First-principles data

Crystal  Symmetry  Case  Method  Result  experiment
rhombohedral Al2Cu4AgNi  R3m  uniaxial [11-20] strain of -0.8%  EAM (force field)  volume per atom 14.1 Å³ per atom  -
orthorhombic NaAgSe  Pnma  -  PET-OMat-S (machine-learned potential)  heat of formation -0.63 eV atom⁻¹  -
InAlSb2  P3m1  -  MS2  m_h* (harmonic average over directions) 0.147 m₀  -
tetragonal FeMnGe4  I422  biaxial ε_∥ = -2%, (100) plane  DFT (PBEsol)  density of states N(E) averaged over approximately E_F ± 0.2 eV 0.505 states/eV per atom; spin polarization near E_F -15.48 %; largest on-site spin moment 1.294 Bohr magnetons; strain-induced change in total energy 12.70 meV atom⁻¹; mean in-plane stress (negative in compression) -7.576 GPa  -
tetragonal TaRuBa2O6  P4/mmm  biaxial ε_∥ = +1%, (001) plane  DFT (PBEsol)  net magnetic moment μ 0.12 μ_B/atom  -
rhombohedral Al3In2As5  R3m  -  PET-OMat-S (machine-learned potential)  Debye temperature Θ_D from the average sound velocity 303.0 K  -
NaBiO2  C2/c  +0.75% uniaxial strain along [001]  PBE+D4  volume per atom 15.5 Å³ per atom  unstrained NaBiO2 (C2/c): volume 15.60 Å³/atom (diffraction)
rhombohedral Ta2HfTi2Si5  R3m  -  r2SCAN+D3(BJ)-ATM  heat of formation -0.34 eV atom⁻¹  -
portlandite (CaH2O2)  -  biaxial ε_∥ = -1.5%, (0001) plane  rSCAN  conduction-band effective mass 0.49 m₀  -
tetragonal AuSbS2  P4mm  -  PBE+D3(BJ)  Fermi-surface average of v_F 9.624 10⁵ m/s  -
tetragonal LaOF  P4/nmm  -  hybrid DFT (HSE06)  computed smallest direct gap 3.763 eV  -
trigonal PtW3S2Se6  P3m1  -  PBE+D3(BJ)  density 9.186 g cm⁻³; mean NN distance 2.502 Å; a 3.263 Å; lattice parameter c 25.19 Å; average Pt-site bond length (6 nearest neighbors) 2.554 Å  -
omega-phase Ti  -  -  spline MEAM (force field)  bulk modulus B_0 111 GPa  bulk modulus 107 GPa (equation of state from high pressure-temperature diffraction)
Bi2MnTe4  -  free-standing 2D crystal, +1.6% in-plane biaxial strain  DFT (r2SCAN)  net magnetic moment μ 0.71 μ_B/atom  -
Fe  Fm-3m  no spin  r2SCAN+rVV10  volume per atom 9.9 Å³ per atom  Fe (Fm-3m): volume 11.58 Å³/atom (diffraction)
tetragonal SnGe2S3  I4/mmm  -  DFT-LDA  volume per atom 20.2 Å³ per atom  -